formula, symmetry, case, theory, remark, result, experiment
In4P3Cl3, "P-1, no. 2", -, optB88-vdW, without LO-TO splitting, highest Γ-point phonon frequency 398 cm^-1, -
intermetallic CaNi5, "P6/mmm, no. 191", on the lattice of CaZn5, DFT-PBEsol, -, N(E) within ~0.2 eV of E_F 1.582 states/eV per atom; spin polarisation of the electronic states near the Fermi level -76.32 %; highest spin moment of any atom 0.553 μB, -
intermetallic TiRh, "R-3m, no. 166", -, PET-OMAD-S (machine-learned potential), -, ΔE (vs. P-6m2 phase) -38.64 meV atom⁻¹, -
AlB2-type YB2, -, -3% uniaxial strain along [11-20], DFT-PBEsol, -, frequency of the lowest Γ-point optical mode (negative values denote imaginary frequencies) 355.0 cm^-1, -
ordered ZnS0.5Se0.5, "R3m, no. 160", +1.5% uniaxial strain along [1-100], HSE06@PBE, -, calculated band gap E_g 2.30 eV, -
CsGeI2Br, Pmmm, -1% biaxial strain in the (001) plane, DFT-PBE, without LO-TO splitting, highest Γ-point phonon frequency 130 cm^-1, -
2H-WS2, P63/mmc, -, rVV10, -, m_e* 0.56 m0, -
ZrSnSe4, -, sheet, HSEsol, "doubtful: the step to a band edge, which was taken from another method's bands, may not hold here", VBM depth below vacuum 6.36 eV, -
lead tin titanium oxide (Pb2SnTiO6), "Fm-3m, no. 225", -, DFT-HSE06, -, calculated band gap E_g 4.12 eV, -
titanium vanadium oxide (TiVO4), "P-421m, no. 113", "+3% uniaxial strain along [110], other dimensions held", DFT-PBEsol, -, N(E) within ~0.4 eV of E_F 0.382 states/eV per atom; spin polarisation of the electronic states near the Fermi level 81.68 %; highest spin moment of any atom 0.845 μB; strain energy 10.16 meV atom⁻¹; uniaxial normal stress (compression negative) 10.30 GPa, -
Y2C2N4O, "C2/c, no. 15", -, MACE-MPA-0 (machine-learned potential), -, polycrystalline shear modulus in the Voigt-Reuss-Hill approximation 45.21 GPa; VRH-averaged elastic modulus E 121.9 GPa; ν (Hill average) 0.348; longitudinal acoustic velocity (polycrystalline average) 6.963 km/s; polycrystalline transverse sound velocity 3.358 km/s; Debye temperature Θ_D from the average sound velocity 482.9 K, -
intermetallic PbBi5, "P-62m, no. 189", at 3 GPa, DFT-PBEsol, -, volume per atom 28.7 Å^3/atom, -
Sn2WSiO8, R3m, at 1 GPa, DFT-PBEsol, -, volume per atom 26.2 Å^3/atom, -
SrZr3O6, R32, on the lattice of SrTi3O6, DFT-PBEsol, -, calculated band gap E_g 0.00 eV, -
bismuth iron oxide (BiFeO3), "P4mm, no. 99", "+3% biaxial strain in the (001) plane, other dimensions held", rev-vdW-DF2, -, highest spin moment of any atom 3.719 μB; strain energy 17.84 meV atom⁻¹; average in-plane stress (tensile positive) 7.119 GPa, "BiFeO3 (R3c): ordered moment 3.9 μB (for Fe, give or take 0.2, including the spin that spreads onto neighbouring oxygen, at 5 K, by inelastic neutron scattering, on a single crystal)"
VTiCN, R3m, -0.5% uniaxial strain along [0001], PET-OMAD-S (machine-learned potential), -, strain energy 0.261 meV atom⁻¹; uniaxial normal stress (compression negative) -1.908 GPa, -
ordered W0.5Mo0.5N, "Imm2, no. 44", +1% uniaxial strain along [010], MACE-MPA-0 (machine-learned potential), -, volume per atom 10.0 Å^3/atom, -
iron cobalt boride (Fe5CoB6), "Amm2, no. 38", +1.2% biaxial strain in the (100) plane, PET-OMat-S (machine-learned potential), -, strain energy 2.624 meV atom⁻¹; average in-plane stress (tensile positive) 4.429 GPa, -
L12 LuAl3, -, on the lattice of LuGa3, MACE-MPA-0 (machine-learned potential), -, bulk modulus K 76 GPa, -
Ga3PAs2, I-4m2, -, DFT-PBE, doubtful, ε_s 16.9, -
NbOI2, "C2, no. 5", "-3% uniaxial strain along [001], other dimensions held", PBE0@PBE, -, calculated direct band gap 2.437 eV, -
rock-salt SiC, -, -, MACE-MPA-0 (machine-learned potential), -, ΔE (vs. P3m1 phase) 765.1 meV atom⁻¹, -
ZrWN, P4/nmm, -, DFT-PBEsol, -, a-axis length 3.000 Å; cell parameter along the c axis 9.470 Å; mass density 11.27 g/cc; mean NN distance 2.193 Å, -
bismuth titanium aluminum oxide (Bi2TiAlO6), "I4/m, no. 87", -, DFT (LDA), -, mass density 8.809 g/cc; mean NN distance 2.017 Å; a-axis length 5.327 Å; cell parameter along the c axis 7.821 Å; mean Ti-site bond distance (CN = 6) 1.968 Å, -
CsCl-type AlPd, -, +0.8% uniaxial strain along [110], DFT-PBEsol, -, volume per atom 14.1 Å^3/atom, -
Ti4CN3, "C2/m, no. 12", +1.6% uniaxial strain along [100], DFT-r2SCAN, -, N(E) within ~0.2 eV of E_F 0.349 states/eV per atom, -
TiO2, Fd-3m, -, MACE-MPA-0 (machine-learned potential), -, volume per atom 24.9 Å^3/atom, TiO2 (P42/mnm): volume 10.39 Å³/atom (diffraction)
intermetallic IrCuAl6, "P-6m2, no. 187", -, DFT-PBE, -, N(E) within ~0.2 eV of E_F 0.327 states/eV per atom, -
KNb4O5F, "P4/mmm, no. 123", +5.4% shear strain between [100] and [001], DFT-PBEsol, -, calculated band gap E_g 0.00 eV, -
AlBN2, P3m1, -2% biaxial strain in the (0001) plane, DFT-PBEsol, -, a-axis length 2.794 Å; cell parameter along the c axis 4.698 Å; mass density 3.440 g/cc; mean NN distance 1.630 Å; shortest bond length from Al to its first coordination sphere 1.784 Å; d_max from Al to its first coordination shell 1.889 Å, -
ordered SnS0.25Se0.75, "Pmmm, no. 47", -, DFT-PBE, -, volume per atom 27.1 Å^3/atom, -
ordered ZnTe0.25Se0.75, "P-43m, no. 215", at 8 GPa, DFT-PBE, without LO-TO splitting, highest Γ-point phonon frequency 239 cm^-1, -